Computed values

According to GW (G0W0 from r²SCAN), HfSSe in P3m1 (-1.5% biaxial strain in the (0001) plane) has a computed smallest direct gap of 2.626 eV.

According to PBEsol, triclinic Ag2Zn2AlGaS6 in P1, triclinic has a volume of 20.3 Å³ per atom.

At the r2SCAN level, rhombohedral Zn5STe4 in R3m, rhombohedral (shear strain of +3.38% between the [11-20] and [0001] directions) shows an energy relative to the unstrained cell of 2.184 meV/atom and a shear stress of 0.775 GPa.

According to LDA (VWN), HfPtGe2 in P4/nmm has a density of states within about 0.2 eV of the Fermi level of 0.524 states/eV per atom.

According to LDA, rhombohedral Al4NAsSb2 in R3m, rhombohedral has a volume of 21.9 Å³ per atom.

At the revPBE0 level, monoclinic Ag2Ga2S3Te in C2, monoclinic (+1.5% equibiaxial strain in (010), other strain components zero) shows a computed smallest direct gap of 2.547 eV, an energy relative to the unstrained cell of 3.698 meV/atom and a mean in-plane stress, positive in tension of 1.564 GPa.

According to HSE06, ZrTiN2O in C2/m has a formation energy of -2.15 eV per atom.

Experiment gives unstrained Ti (P63/mmc) a volume of 17.66 Å³/atom (diffraction). At the HSE06 level, hexagonal titanium in P6/mmm, hexagonal (uniaxially strained by +1.5% along [0001]) shows a volume of 17.1 Å³ per atom.